Simulation summary

copper antimony disulfide (Pnma) by DFT (r2SCAN) -> atomic volume 22.3 Å3/atom; vs measured: volume = 20.69 Å³/atom (diffraction)
Ag$_8$Al$_8$TeS$_{15}$ (C2) by DFT (r2SCAN) -> atomic volume 21.7 Å3/atom
VBe8Sn3Si4P16 (I-4) by HSEsol -> atomic volume 17.6 Å3/atom
PtIn (C2/m) by revTPSS -> atomic volume 18.4 Å3/atom
silver sulphide (Cmcm) by r²SCAN+rVV10 -> atomic volume 19.4 Å3/atom; vs measured: Ag2S (P21/c): volume = 18.93 Å³/atom (diffraction)
Li$_6$TlSn (R$\bar{3}$m) by r²SCAN+rVV10 -> atomic volume 17.8 Å3/atom
TbTeI (Pmmn) by rev-vdW-DF2 -> atomic volume 37.9 Å3/atom
barium manganese niobate (P$\bar{3}$m1) by r²SCAN+U -> atomic volume 14.1 Å3/atom; vs measured: volume = 13.93 Å³/atom (diffraction)
Mo$_{26}$Ga (Im$\bar{3}$m), non-spin-polarized by DFT (r2SCAN) -> atomic volume 15.6 Å3/atom
Zr$_{48}$CrSi$_{15}$ (P1) by DFT (r2SCAN) -> atomic volume 20.7 Å3/atom
calcium hexafluoroarsenate (P$\bar{4}$m2) by HSE06+D3 -> atomic volume 14.4 Å3/atom
Ba$_2$GeSi$_3$O$_{10}$ (P2$_1$) by r²SCAN+rVV10 -> atomic volume 15.2 Å3/atom
CaAlGe$_2$ (P$\bar{3}$m1) by DFT (r2SCAN) -> atomic volume 22.0 Å3/atom
aragonite-type strontium carbonate by r²SCAN+rVV10 -> atomic volume 12.7 Å3/atom; vs measured: volume = 12.76 Å³/atom (diffraction)
Mn$_3$Fe$_9$Rh (P1) by DFT (r2SCAN) -> atomic volume 12.5 Å3/atom
La$_4$Pd$_8$Au$_{16}$H (P4/mmm), non-spin-polarized by DFT (r2SCAN) -> atomic volume 18.6 Å3/atom
LiCdAsO$_4$ (Cmcm) by r²SCAN+rVV10 -> atomic volume 12.0 Å3/atom
LaPd$_3$Pt$_2$ (P6/mmm) by DFT (r2SCAN) -> atomic volume 18.6 Å3/atom
La$_3$GaSeBr$_2$ (P4/mmm) by r²SCAN+rVV10 -> atomic volume 32.4 Å3/atom
Bi4Te5S (R-3m) by DFT (r2SCAN) -> atomic volume 34.8 Å3/atom
BaTiN2 (P21/c) by DFT (r2SCAN) -> atomic volume 18.0 Å3/atom
Sc$_2$Co (I4/mcm) by r²SCAN+rVV10 -> atomic volume 18.5 Å3/atom; vs measured: volume = 19.04 Å³/atom (diffraction)
Mg4ZnAl3Cr4S16 (P2/m) by hybrid DFT (HSE06) -> atomic volume 18.9 Å3/atom
Ba$_3$SrTi$_4$O$_{12}$ (I4mm) by r²SCAN+rVV10 -> atomic volume 12.6 Å3/atom